{"compound": "rhombohedral Ba2PCl", "space_group": "R-3m", "expt.": "volume 35.15 Å³/atom (diffraction)", "method": "r2SCAN+rVV10", "volume [Å³ per atom]": 34.8}
{"compound": "tetragonal yttrium oxide chloride", "expt.": "volume 16.75 Å³/atom (diffraction)", "method": "r2SCAN+D4", "volume [Å³ per atom]": 16.7}
{"compound": "Li3ScBr6", "space_group": "C2", "method": "r²SCAN", "volume [Å³ per atom]": 25.1}
{"compound": "tetragonal LaNi2P2", "space_group": "I4/mmm", "expt.": "volume 15.47 Å³/atom (diffraction)", "method": "r²SCAN", "volume [Å³ per atom]": 16.0}
{"compound": "tetragonal lead(II) titanate", "space_group": "P4mm", "expt.": "volume 12.63 Å³/atom (diffraction)", "method": "r²SCAN", "volume [Å³ per atom]": 13.2}
{"compound": "cubic LiBa2TcO6", "space_group": "Fm-3m", "method": "r2SCAN+rVV10", "volume [Å³ per atom]": 13.0}
{"compound": "tetragonal NdNiRuAsP", "space_group": "P4/nmm", "method": "r²SCAN", "volume [Å³ per atom]": 16.4}
{"compound": "orthorhombic Ag8Ge", "space_group": "Cmcm", "method": "r2SCAN+rVV10", "volume [Å³ per atom]": 16.9}
{"compound": "tetragonal Zr2Fe", "expt.": "volume 19.01 Å³/atom (diffraction)", "method": "GGA-PBE", "volume [Å³ per atom]": 18.7}
{"compound": "tetragonal SrCa2Si2O7", "space_group": "I4/mmm", "method": "r²SCAN", "volume [Å³ per atom]": 10.3}
{"compound": "rhombohedral Bi2Pd2Pt7Te6", "space_group": "R3m", "method": "r2SCAN+rVV10", "volume [Å³ per atom]": 22.4}
{"compound": "orthorhombic LaPdGe", "space_group": "Imm2", "method": "r²SCAN", "volume [Å³ per atom]": 22.1}
{"compound": "half-Heusler LuPdSb", "space_group": "F-43m", "method": "r2SCAN+rVV10", "volume [Å³ per atom]": 22.4}
{"compound": "BaPdAs", "space_group": "P213", "method": "GGA-PBEsol", "volume [Å³ per atom]": 25.2}
{"compound": "Rb2Si5O11", "space_group": "C2", "method": "r2SCAN+rVV10", "volume [Å³ per atom]": 16.7}
{"compound": "NbWO5Br", "space_group": "P21", "method": "r²SCAN", "volume [Å³ per atom]": 16.9}